DFT results

Ti2N2O in I4/mmm, No. 139 was studied in WC (remark: without LO-TO splitting), where its top optical phonon equals 779 cm-1.
Within GGA-PBEsol, ZnRbP in P-6m2, No. 187 is found to have a bulk modulus of 39 GPa.
In experiments on AlAs (F-43m) at ambient pressure, the bulk modulus is 77.2 GPa. zinc-blende AlAs in F-43m (at 4.5 GPa) was studied in GGA-PBEsol, where its bulk modulus equals 91 GPa.
MgLaAg2 in R-3m was studied in r2SCAN meta-GGA, where its density of states within about 0.2 eV of the Fermi level equals 0.771 states/eV per atom, its mean Fermi velocity equals 4.665 10⁵ m/s, its shear modulus (Hill average) equals 21.21 GPa, its Young's modulus (Hill average) equals 56.51 GPa, its elastic constant C11 equals 94.31 GPa and its elastic constant C12 equals 46.04 GPa.
TiHf2GeC4 in P3m1, No. 156 (on the lattice of Hf2TiSiC4) was studied in WC, where its calculated band gap equals 0.72 eV.
NbMo2 in Cmcm (at 2 GPa) was studied in GGA-PBEsol, where its lowest optical phonon at the zone centre (negative if imaginary) equals 145.5 cm⁻¹.
Measurements on unstrained V2O5 (Pmmn) find a static permittivity of 14. Within GGA-PBEsol, alpha-vanadium pentoxide in Pmmn, No. 59 (+1.5% biaxial strain in the (100) plane) is found to have a static permittivity of 16.6.
Within GGA-PBEsol, GaCd2LiSe4 in I-4, No. 82 (remark: doubtful) is found to have a mean electronic relative permittivity of 6.805 and a long-wavelength refractive index (mean over directions) of 2.609.
Al5AsSb4 in Imm2, No. 44 was studied in DD-r2SCANH, where its calculated band gap equals 1.65 eV.
Within PET-OMAD-S (machine-learned potential), W4NbTa3 in P4/mmm, No. 123 is found to have a shear modulus (Hill average) of 59.94 GPa, a Young's modulus (Hill average) of 165.3 GPa, an elastic constant C11 of 307.5 GPa, an elastic constant C12 of 188.9 GPa, an elastic constant C13 of 188.8 GPa and an elastic constant C33 of 309.1 GPa.
Within r2SCAN meta-GGA, V2Pd in P4/nmm (at 6 GPa) is found to have a density of states within about 0.2 eV of the Fermi level of 0.838 states/eV per atom.
Within r2SCAN meta-GGA, CoVCrSi in F-43m, No. 216 is found to have a lowest optical phonon at the zone centre (negative if imaginary) of 244.7 cm⁻¹.
Within r2SCAN meta-GGA, GaAlIn2Te4 in Cm, No. 8 (remark: doubtful) is found to have a hole mass (harmonic mean over directions) of 0.486 m_e.
BiRuNb in F-43m, No. 216 was studied in GGA-PBEsol, where its lowest optical phonon at the zone centre (negative if imaginary) equals 163.2 cm⁻¹, its mean electronic relative permittivity equals 24.98, its long-wavelength refractive index (mean over directions) equals 4.998 and its birefringence (extraordinary less ordinary index) equals 0.000.
Al5Rh3Cu2 in P4/mmm, No. 123 was studied in r2SCAN meta-GGA, where its density equals 7.232 g/cm³, its mean distance to the nearest neighbour equals 2.569 Å, its lattice constant a equals 2.959 Å, its lattice constant c equals 14.97 Å and its mean distance from the Cu site to its 8 nearest neighbours equals 2.565 Å.
Within MACE-MPA-0 (machine-learned potential), TiMo2Mn in F-43m is found to have a shear modulus (Hill average) of 83.64 GPa, a Young's modulus (Hill average) of 221.7 GPa, an elastic constant C11 of 359.6 GPa, an elastic constant C12 of 137.1 GPa, an elastic constant C44 of 69.02 GPa and a Poisson's ratio (Hill average) of 0.325.
Experiment gives unstrained Nb3Sn (Pm-3n) a volume of 18.64 Å³/atom (diffraction). Within GGA-PBEsol, A15 niobium-tin in Pm-3n, No. 223 (-2% uniaxial strain along [111]) is found to have a volume of 18.1 Å³/atom.
Within GGA-PBEsol, Zn4SSe3 in I-42m (+2% uniaxial strain along [001]) is found to have a static permittivity of 10.1.
Within HSE06 hybrid DFT, LuCsSe2 in P6_3/mmc, No. 194 is found to have a calculated band gap of 2.72 eV.
Within HSE06 hybrid DFT, LiAgGa2S4 in I-4 (on the lattice of LiAgGa2Se4) is found to have a calculated band gap of 2.65 eV.
Rh3W in P6_3/mmc, No. 194 was studied in r2SCAN+SOC, where its calculated band gap equals 0.00 eV.
Pd4Ca2SiGeSb2 in Amm2, No. 38 was studied in vdW-DF-cx, where its density of states within about 0.2 eV of the Fermi level equals 0.446 states/eV per atom.
Within BEEF-vdW, NiRuMo2 in P4/mmm, No. 123 is found to have a lowest optical phonon at the zone centre (negative if imaginary) of 137.9 cm⁻¹.
Within GGA-PBEsol, AlScN2 in Pmmn, No. 59 is found to have a volume of 9.8 Å³/atom.
PtLaBN in P4/nmm, No. 129 was studied in optPBE-vdW, where its volume equals 14.8 Å³/atom.
Within r2SCAN meta-GGA, GaInSbAs in P4/nmm, No. 129 (remark: doubtful) is found to have a density of states within about 0.2 eV of the Fermi level of 0.328 states/eV per atom.
Hf3SSe2Te3 in P3m1 was studied in r2SCAN+D3(BJ), where its lowest optical phonon at the zone centre (negative if imaginary) equals 17.20 cm⁻¹.
ZrMg2N2 in P-3m1, No. 164 was studied in r2SCAN meta-GGA, where its lattice constant a equals 3.197 Å, its lattice constant c equals 7.731 Å, its density equals 4.074 g/cm³, its mean distance to the nearest neighbour equals 2.238 Å, its shortest distance from Mg to its first shell of neighbours equals 2.238 Å and its longest distance from Mg to its first shell of neighbours equals 2.238 Å.
Within WC, Zn6Au2AgHf3 in Immm, No. 71 (remark: doubtful: it includes the strain energy of another functional's geometry) is found to have an energy of formation of -0.18 eV/atom.
Sc2CuAgSe4 in I-42m, No. 121 (+1.5% uniaxial strain along [001], other dimensions held) was studied in AM05, where its energy relative to the unstrained cell equals 0.985 meV/atom and its uniaxial stress, positive in tension equals 0.920 GPa.
In experiments on Ga2S3 (Cc), the band gap is 3.05 eV (monoclinic, single crystal, 300 K, thermoreflectance). Within SCAN+rVV10, monoclinic gallium(III) sulfide is found to have a calculated band gap of 2.29 eV.
Within OFR2, AgPdYMg in F-43m, No. 216 is found to have a calculated band gap of 0.00 eV.